First-principles data

1. Sn3PbSSe2Te (#47): GGA-PBEsol formation enthalpy -0.42 eV per atom
2. Ti4Pt4SnPb3 (#215): GGA-PBE (remark: doubtful: it includes the strain energy of another functional's geometry) formation enthalpy -0.54 eV per atom
3. LaCu2Sn2 (#129): PET-MAD-S 1.6 (machine-learned potential) formation enthalpy -0.49 eV per atom
4. ReRu (R-3m): PET-OMAD-S (machine-learned potential) formation enthalpy 0.03 eV per atom
5. NiB (#62): GGA-PBEsol formation enthalpy -0.30 eV per atom; vs measured: NiB (Cmcm): formation enthalpy -46 kJ/mol (quoted from thermochemical reference data)
6. ScInN2 (P4/mmm): PET-MAD-S 1.6 (machine-learned potential) formation enthalpy -1.05 eV per atom
7. HfBr4 (#13): SCAN (remark: doubtful: it includes the strain energy of another functional's geometry) formation enthalpy -1.72 eV per atom; vs measured: HfBr4 (Pa-3): formation enthalpy -767.3 kJ/mol (298.15 K)
8. ordered Sr0.5Ca0.5Zr0.5Ti0.5O3 (#82): GGA-PBE formation enthalpy -3.32 eV per atom